Computed values

Formula & Symmetry & Case & Theory & Remark & Result & experimental value \\
\hline
anti-CdI2-type Ta$_2$C & - & shear strain of +3.6% between the [11-20] and [1-100] directions & HSE06 hybrid DFT & - & near-Fermi-level density of states (DOS, window half-width ≈ 0.2 eV) 0.200 states/eV per atom; ΔE vs. the undeformed cell 8.322 meV/atom; shearing stress (τ) 5.815 GPa & - \\
Nb-Au-Li compound NbAuLi & Cmme, No. 67 & under an applied pressure of 12 GPa & r²SCAN+rVV10+SOC & - & computed bandgap energy 0.0 eV & - \\
ordered Ta0.75Nb0.25As0.25Sb0.75 & Cm & - & r2SCAN meta-GGA & - & crystallographic density D$_x$ 11.06 g/cm^3; average nearest-neighbor distance 2.683 angstrom; lattice parameter a 12.69 angstrom; lattice constant b 3.635 angstrom; c-axis lattice parameter 7.311 angstrom; β (conventional cell) 106.6 degrees & - \\
full-Heusler TiNi$_2$In & - & - & r2SCAN meta-GGA & - & near-Fermi-level density of states (DOS, window half-width ≈ 0.2 eV) 0.828 states/eV per atom; average electron speed at the Fermi level 2.963 10⁵ m/s; G$_H$ 53.31 GPa; polycrystalline Young's modulus (Hill) 144.3 GPa; C11 206.5 GPa; C12 142.8 GPa & - \\
Cd2HgZnTe4 & P3m1 & - & DFT (PBEsol) & - & lowest ω$_{opt}$(Γ) (< 0 if imaginary) 19.57 cm⁻¹ & - \\
HgMg$_3$Se$_3$Te & P3m1, No. 156 & - & DFT (PBEsol) & - & C13 32.89 GPa; C33 59.17 GPa; C44 12.36 GPa; ν (Hill average) 0.363; longitudinal sound velocity v$_l$ (polycrystalline) 3.638 km s⁻¹; isotropic aggregate V$_S$ 1.685 km s⁻¹ & - \\
RbAsTe2 & R3m & - & r2SCAN meta-GGA & - & V/N 34 A^3/atom & - \\
Mn$_4$Pt$_4$BiSb$_3$ (manganese platinum bismuth antimonide) & P-43m, No. 215 & - & TM & doubtful: it includes the strain energy of another functional's geometry & formation energy per atom -0.3 eV/atom & - \\
Pd-In-Bi compound PdInBi & P6$_3$mc, No. 186 & - & r²SCAN+rVV10 & - & computed bandgap energy 0.0 eV & - \\
Zn$_3$SnS$_2$Se$_2$ & Cmmm, No. 65 & - & HSE06 hybrid DFT & without LO-TO splitting & highest phonon wavenumber at q = 0 (without LO–TO splitting) 249 cm⁻¹ & - \\
Ca$_3$CdO$_4$ (calcium cadmium oxide) & Pmmm, No. 47 & - & r2SCAN meta-GGA & - & m$_e$* 0.37 m_0 & - \\
CsNO3 & R3m & - & DFT (PBEsol) & doubtful & directionally averaged hole effective mass (harmonic mean) 7.248 m_0 & - \\
CdGaAlSe$_3$Te & P1, No. 1 & - & MACE-MPA-0 (machine-learned potential) & - & B$_0$ 33 GPa & - \\
LaLuO3 & Pmn21 & - & MACE-MPA-0+D3(BJ) (machine-learned potential) & - & highest phonon frequency at q = 0 for the cell used in the calculation 576.2 cm⁻¹; energy relative to the composition-weighted average of La$_2$O$_3$ and Lu$_2$O$_3$ in their Pnma forms 72.35 meV/atom & - \\
Gd-Mn-Co compound Gd$_2$MnCo$_2$ & Immm, No. 71 & - & DFT (PBEsol) & not the ground state & B$_0$ 95 GPa & - \\
La-Y-Ag compound LaY$_3$Ag$_2$ & P4/mmm, No. 123 & - & MACE-MPA-0 (machine-learned potential) & without LO-TO splitting & highest phonon wavenumber at q = 0 (without LO–TO splitting) 117 cm⁻¹ & - \\
Na2HgBr2Cl2 & Cmmm & - & r2SCAN meta-GGA & - & static dielectric constant κ 7 & - \\
Ba$_2$MgTe$_2$I$_2$ & I4/mmm, No. 139 & - & DFT (PBEsol) & - & m$_e$* 0.36 m_0 & - \\
NaK$_2$Cl$_3$ (sodium potassium chloride) & I4/mmm, No. 139 & - & DFT (PBEsol) & - & lowest ω$_{opt}$(Γ) (< 0 if imaginary) 49.58 cm⁻¹; one-third of the trace of the high-frequency dielectric tensor 2.438; orientationally averaged refractive index in the long-wavelength limit 1.561; signed birefringence (n$_ε$ − n$_ω$) -0.002 & - \\
Ir$_2$PbGe (iridium lead germanide) & P-6m2, No. 187 & - & rev-vdW-DF2 & - & V/N 19 A^3/atom & - \\
Hg3SSe2 & P3m1 & -2.4% uniaxial strain along [11-20], other dimensions held & r2SCAN meta-GGA & - & computed bandgap energy 0.0 eV & - \\
Co$_4$SnGe$_7$ (cobalt tin germanide) & P-43m, No. 215 & - & r2SCAN meta-GGA & - & V/N 15 A^3/atom & - \\
Bi2OS2 & P4/nmm & +1.5% biaxial strain in the (110) plane & HSE06+D3 & - & lowest ω$_{opt}$(Γ) (< 0 if imaginary) -84.48 cm⁻¹ & - \\
V-Mo compound VMo$_3$ & Fm-3m, No. 225 & - & r2SCAN meta-GGA & - & B$_0$ 257 GPa & - \\
Zn$_6$S$_5$Te & Cm, No. 8 & uniaxially strained by +1% along [010] & Stillinger-Weber (force field) & without LO-TO splitting & highest phonon wavenumber at q = 0 (without LO–TO splitting) 455 cm⁻¹ & - \\
CuMgZnAlS$_4$ & I-4, No. 82 & - & r2SCAN meta-GGA & - & V/N 20 A^3/atom & - \\
MoCu2 & P6/mmm & - & HSE06 hybrid DFT & - & V/N 13 A^3/atom & - \\
A-type La$_2$O$_3$ & - & (10-10) biaxial strain, ε = +0.8% & PET-OMat-S (machine-learned potential) & - & V/N 17 A^3/atom & unstrained La2O3 (Ia-3): volume 18.62 Å³/atom (diffraction) \\
ZnHfO$_3$ (zinc hafnium oxide) & R-3, No. 148 & - & DFT (PBEsol) & - & C44 26.64 GPa; highest phonon frequency at q = 0 for the cell used in the calculation 655.2 cm⁻¹; ν (Hill average) 0.391; longitudinal sound velocity v$_l$ (polycrystalline) 5.118 km s⁻¹; isotropic aggregate V$_S$ 2.168 km s⁻¹; Debye temperature from elastic constants 323.8 K & - \\
HgTlInSnI$_4$ & Cm, No. 8 & - & r2SCAN meta-GGA & - & average distance between Tl and its 8 nearest neighbours 3.580 angstrom; average distance between In and its 8 nearest neighbours 3.522 angstrom & - \\
Mn-Ni-Ga compound MnNi$_3$Ga$_2$ & P-3m1, No. 164 & (0001) biaxial strain, ε = +1.5% & r2SCAN meta-GGA & - & V/N 12 A^3/atom & - \\
KLiSnS$_2$ (potassium lithium tin sulfide) & C2/m, No. 12 & under an applied pressure of 2 GPa & PET-MAD-S 1.6+D3(BJ) (machine-learned potential) & without LO-TO splitting & highest phonon wavenumber at q = 0 (without LO–TO splitting) 490 cm⁻¹ & - \\